Simulation summary

Within PBEsol, BaSr3Cu2As2O2 (space group Pm, No. 6) is found to have a longitudinal wave velocity of the polycrystalline aggregate of 4.407 km/s, a transverse sound velocity vt of the polycrystalline aggregate of 2.539 km/s and a Debye temperature from elastic constants of 302.2 K.

Within PBEsol, the neutral v_Si defect (site 1 of 7) in TaTi7Si7Ge (space group Pm, No. 6) (supercell size: 32 atoms) is found to have a density of electronic states g(E) within roughly 0.4 eV on either side of the Fermi level of 0.659 states/eV per atom.

Ag4TeSe3S2 (space group Cm, No. 8) was studied in PET-OMat-S (machine-learned potential), where its transverse sound velocity vt of the polycrystalline aggregate equals 1.204 km/s and its Debye temperature from elastic constants equals 138.9 K.

The (101) facet of YMn2Ga4 (space group I4/mmm, No. 139) (12.1 Å thick) was studied in r2SCAN+rVV10, where its γ_surf equals 1.19 J/m2.

The neutral Al_Cu defect in θ-Al2Cu (supercell size: 24 atoms, chemical potential limit: Al-rich) was studied in PBEsol, where its E_f equals 0.38 eV.

The neutral v_In defect in In3GaAl2N6 (space group R3, No. 146) (supercell size: 24 atoms) was studied in HSE06, where its calculated widest gap in the density of states around EF equals 0.635 eV, its calculated E_gap (HOMO-LUMO) equals 0.635 eV, its net spin magnetisation per cell equals 3 μB and its maximum local spin moment equals 0.647 μB.

The Zn_Ga defect in ReGaSi (space group P4/nmm, No. 129) (1 in every 16 substituted) was studied in vdW-DF-C09, where its calculated E_gap (HOMO-LUMO) equals 0.000 eV.

Within vdW-DF3-opt1, the (11-20) facet of Ta2NbCN2 (space group P3m1, No. 156) (8.9 Å thick) is found to have a density of electronic states g(E) within roughly 0.2 eV on either side of the Fermi level of 0.487 states/eV per atom.

Within MACE-MPA-0 (machine-learned potential), the Sc_Zr defect (site 3 of 3) in Zr3SSe3Te2 (space group P3m1, No. 156) (1 in every 12 substituted) (remark: doubtful: it includes the strain energy of another functional's geometry) is found to have a substitutional energy of -0.01 eV.

The (101) facet of SrRuGa (space group P4/nmm, No. 129) (11.3 Å thick) was studied in HSE06, where its density of electronic states g(E) within roughly 0.2 eV on either side of the Fermi level equals 0.326 states/eV per atom.

Within r2SCAN+SOC, a sheet of NbOBr2 is found to have a VBM depth below vacuum of 5.91 eV.

Within PET-OMat-S (machine-learned potential), CuAg3Cd2Ge2S4Se4 (space group C2) is found to have a ΔHf of -0.33 eV atom⁻¹.

Within optB88-vdW, a neutral Ga-on-Sb antisite in GaBAsSb (space group Pmm2) (32-atom cell) is found to have a density of electronic states g(E) within roughly 0.4 eV on either side of the Fermi level of 0.102 states/eV per atom.

Within LDA, α-GeS is found to have a calculated widest gap in the density of states around EF of 0.945 eV and a calculated E_gap (HOMO-LUMO) of 0.945 eV. When it is measured, the band gap is 1.69 eV (orthorhombic layered, 80 K, optical absorption).

Within MS0, Cr15Sb (space group Cm, No. 8) (intermediate defect pair) (remark: doubtful: it includes the strain energy of another functional's geometry) is found to have a pair binding energy (negative = bound) of -0.162 eV.

The Sb_Si defect in BaIr4Si4 (space group I4/m, No. 87) (1 in every 12 substituted) was studied in HSE06, where its substitutional energy equals 2.11 eV.